Simulation summary

Formula	Symmetry	System	Functional	Remark	Result	experiment
Ag$_{2}$BiHg$_{6}$O$_{12}$Sb	R-3	-	SevenNet-l3i5+D3(BJ) (machine-learned potential)	-	Debye temperature Θ$_{D}$ from the average sound velocity 195.8 K	-
H4MnO2Cl2	C2/m	neutral Cu interstitial, 36-atom cell	r2SCAN	not the ground state	theoretical max. energy gap near E$_{F}$ 2.486 eV; theoretical energy gap between occupied and unoccupied states 0.000 eV	-
TaSiTe	P4/nmm	Br substituting for Te, 1 in 8	HSE06	-	electronic density of states near the Fermi level (within about 0.4 eV) 0.383 states/eV per atom	-
W3S4Te2	Cm	Bi substituting for Te (site 1 of 2), 1 in 6	r2SCAN+D3(BJ)	-	total spin moment m$_{s}$ of the cell 0.995 μ_B; largest on-site spin moment 0.174 μ_B	-
bismuth sulfide (Bi$_{2}$S$_{3}$)	P-1	neutral bismuth vacancy (VBi) (site 3 of 3), cell size N$_{atoms}$ = 30	LDA	-	theoretical max. energy gap near E$_{F}$ 0.901 eV; theoretical energy gap between occupied and unoccupied states 0.000 eV	undoped Bi2S3 (Pnma): band gap 1.3 eV (298 K)
intermetallic Mn$_{2}$Fe$_{2}$Ni$_{2}$Pd	Imm2	-	r2SCAN	doubtful	highest zone-center phonon frequency of the computed cell 303.0 cm-1; energy of mixing ΔE$_{mix}$ (reference states: Mn$_{2}$Fe$_{2}$Pd$_{3}$ and Mn$_{2}$Fe$_{2}$Ni$_{3}$, both in space group Imm2) 10.33 meV per atom	-
AlBNP	P3m1	Si substituting for B, 1 in 9	HSE06	-	theoretical max. energy gap near E$_{F}$ 1.910 eV; theoretical energy gap between occupied and unoccupied states 0.000 eV	-
intermetallic Mn$_{3}$Sn(0001) surface	P6$_{3}$/mmc	4.2 Å thick layer	PBEsol	doubtful	electronic density of states near the Fermi level (within about 0.2 eV) 1.353 states/eV per atom; spin polarization near the Fermi level -2.52 %	-
intermetallic ZrPd$_{5}$In$_{4}$	P4/mmm	-	PET-OMat-S (machine-learned potential)	-	cell volume per atom 18.4 A^3/atom	-
intermetallic Mn$_{2}$CoPd$_{8}$	C2/m	-	r2SCAN	-	electronic density of states near the Fermi level (within about 0.4 eV) 0.617 states/eV per atom; spin polarization near the Fermi level -10.97 %; largest on-site spin moment 4.054 μ_B	-
wolframite-type MgMoO$_{4}$	-	molybdenum-site tantalum (TaMo), 1 out of 4	AM05	-	theoretical max. energy gap near E$_{F}$ 2.477 eV; theoretical energy gap between occupied and unoccupied states 0.000 eV	undoped MgMoO4 (C2/m): band gap 4.97 eV (single crystal, optical absorption edge)
scandium cobalt iron germanide (ScCoFeGe$_{2}$)	I-4m2	-	PBEsol	-	electronic density of states near the Fermi level (within about 0.2 eV) 0.611 states/eV per atom; G$_{Hill}$ 67.08 GPa; Hill Young's modulus E$_{H}$ 175.4 GPa; elastic tensor component C$_{11}$ 221.1 GPa; elastic tensor component C$_{12}$ 112.4 GPa; elastic tensor component C$_{13}$ 112.2 GPa	-